{"compound": "yttrium disilicide", "space_group": "P6/mmm", "system": "(0001) biaxial strain, ε = +2%", "measured": "unstrained YSi2 (P6/mmm): a = 3.83, c = 4.14 Å (diffraction); unstrained YSi2 (hexagonal, P6/mmm): density = 4.265 g/cm³ (X-ray)", "method": "DFT (PBEsol)", "a-axis lattice constant [angstrom]": 4.151, "lattice parameter c [angstrom]": 3.836, "density ρ [g/cm^3]": 4.208, "average distance from each atom to its closest neighbor [angstrom]": 2.621, "distance from yttrium to the closest atom in its first coordination shell [angstrom]": 3.070, "longest Y–neighbour distance in the first coordination sphere [angstrom]": 3.070}
{"compound": "indium trifluoride", "space_group": "R-3c", "measured": "a = 5.419, c = 14.43 Å (VF3 type)", "method": "DFT (PBEsol)", "remark": "doubtful", "a-axis lattice constant [angstrom]": 5.406}
{"compound": "SnMn6GeC2", "space_group": "P4/mmm", "system": "under uniaxial strain of +3% in the [001] direction", "method": "DFT (PBE)", "a-axis lattice constant [angstrom]": 3.829, "lattice parameter c [angstrom]": 7.931, "density ρ [g/cm^3]": 7.782, "average distance from each atom to its closest neighbor [angstrom]": 2.084, "distance from tin to the closest atom in its first coordination shell [angstrom]": 2.708, "longest Sn–neighbour distance in the first coordination sphere [angstrom]": 2.867}
{"compound": "rhombohedral elemental antimony", "system": "under uniaxial strain of +0.5% in the [11-20] direction", "measured": "unstrained Sb (grey, R-3m): density = 6.69 g/cm³; unstrained Sb (grey, rhombohedral, R-3m): a = 4.308 Å", "method": "DFT (PBE)", "a-axis lattice constant [angstrom]": 4.377, "lattice parameter c [angstrom]": 11.47, "density ρ [g/cm^3]": 6.353, "average distance from each atom to its closest neighbor [angstrom]": 2.952, "distance from antimony to the closest atom in its first coordination shell [angstrom]": 2.952, "longest Sb–neighbour distance in the first coordination sphere [angstrom]": 2.958}
{"compound": "chalcopyrite zinc tin diarsenide", "space_group": "I-42d", "measured": "a = 5.851, c = 11.703 Å (experimental value quoted from earlier work), density = 5.53 g/cm³ (298 K, pycnometry)", "method": "DFT (PBE)", "a-axis lattice constant [angstrom]": 5.942, "lattice parameter c [angstrom]": 11.93, "density ρ [g/cm^3]": 5.265, "average distance from each atom to its closest neighbor [angstrom]": 2.538, "distance from tin to the closest atom in its first coordination shell [angstrom]": 2.660, "longest Sn–neighbour distance in the first coordination sphere [angstrom]": 2.660}
{"compound": "BaZrAl8", "space_group": "C2/m", "system": "+2.4% uniaxial strain along [010]", "method": "r2SCAN meta-GGA", "a-axis lattice constant [angstrom]": 11.77, "length of lattice vector b [angstrom]": 4.692, "lattice parameter c [angstrom]": 8.080, "density ρ [g/cm^3]": 3.530, "average distance from each atom to its closest neighbor [angstrom]": 2.706, "distance from aluminum to the closest atom in its first coordination shell [angstrom]": 2.580}
{"compound": "Si5GeN8", "space_group": "Pm", "system": "under uniaxial strain of +1.2% in the [010] direction", "method": "DFT (PBEsol)", "a-axis lattice constant [angstrom]": 7.660, "length of lattice vector b [angstrom]": 2.974, "lattice parameter c [angstrom]": 7.683, "density ρ [g/cm^3]": 3.554, "average distance from each atom to its closest neighbor [angstrom]": 1.743, "distance from nitrogen to the closest atom in its first coordination shell [angstrom]": 1.721}
{"compound": "Hf2Li6O7", "space_group": "C2/c", "system": "(001) biaxial strain, ε = -3%", "measured": "Hf2Li6O7 (C2/c): a = 10.416, b = 5.968, c = 10.159 Å (powder X-ray diffraction, on the paper's own axes)", "method": "DFT (PBE)", "a-axis lattice constant [angstrom]": 10.11, "length of lattice vector b [angstrom]": 5.800, "lattice parameter c [angstrom]": 10.33, "density ρ [g/cm^3]": 5.681, "average distance from each atom to its closest neighbor [angstrom]": 1.972, "distance from lithium to the closest atom in its first coordination shell [angstrom]": 1.926}
{"compound": "B2 FeCo", "space_group": "Pm-3m", "measured": "a = 2.857 Å (diffraction), density = 8.2 g/cm³ (wairauite)", "method": "DFT (PBEsol)", "a-axis lattice constant [angstrom]": 2.801, "density ρ [g/cm^3]": 8.677, "average distance from each atom to its closest neighbor [angstrom]": 2.425}
{"compound": "W3Ta", "space_group": "Ama2", "system": "under uniaxial strain of +2.25% in the [001] direction", "method": "DFT (PBE)", "a-axis lattice constant [angstrom]": 5.114, "length of lattice vector b [angstrom]": 7.161, "lattice parameter c [angstrom]": 7.423, "density ρ [g/cm^3]": 17.89, "average distance from each atom to its closest neighbor [angstrom]": 2.630, "distance from tungsten to the closest atom in its first coordination shell [angstrom]": 2.557}
{"compound": "RhIrO4", "space_group": "Cmmm", "system": "+0.8% uniaxial strain along [001]", "method": "DFT (PBEsol)", "a-axis lattice constant [angstrom]": 6.281, "length of lattice vector b [angstrom]": 6.332, "lattice parameter c [angstrom]": 3.142, "density ρ [g/cm^3]": 9.543, "average distance from each atom to its closest neighbor [angstrom]": 1.945, "distance from rhodium to the closest atom in its first coordination shell [angstrom]": 1.966}
{"compound": "Co3MnP4O16", "space_group": "Pm", "method": "PBE+U", "a-axis lattice constant [angstrom]": 4.861, "length of lattice vector b [angstrom]": 5.959, "lattice parameter c [angstrom]": 9.706, "β (conventional cell) [°]": 90.30}
{"compound": "GaPtMn2", "space_group": "Pmmm", "system": "under uniaxial strain of -1% in the [010] direction", "method": "DFT (PBEsol)", "a-axis lattice constant [angstrom]": 2.756, "length of lattice vector b [angstrom]": 3.717, "lattice parameter c [angstrom]": 5.274, "density ρ [g/cm^3]": 11.52, "average distance from each atom to its closest neighbor [angstrom]": 2.630, "distance from manganese to the closest atom in its first coordination shell [angstrom]": 2.622}
{"compound": "FeMn3Si4", "space_group": "R3", "system": "under uniaxial strain of +1% in the [0001] direction", "method": "DFT (PBE)", "a-axis lattice constant [angstrom]": 6.355, "lattice parameter c [angstrom]": 7.844, "density ρ [g/cm^3]": 6.046, "average distance from each atom to its closest neighbor [angstrom]": 2.279, "distance from iron to the closest atom in its first coordination shell [angstrom]": 2.279, "longest Fe–neighbour distance in the first coordination sphere [angstrom]": 2.769}
{"compound": "MnRuCa4O8", "space_group": "P4/mmm", "method": "PBE+U", "a-axis lattice constant [angstrom]": 3.799, "lattice parameter c [angstrom]": 12.09}
{"compound": "AlFe2Mn", "space_group": "I4/mmm", "method": "DFT (PBEsol)", "a-axis lattice constant [angstrom]": 3.959, "lattice parameter c [angstrom]": 5.590, "density ρ [g/cm^3]": 7.338, "average distance from each atom to its closest neighbor [angstrom]": 2.423}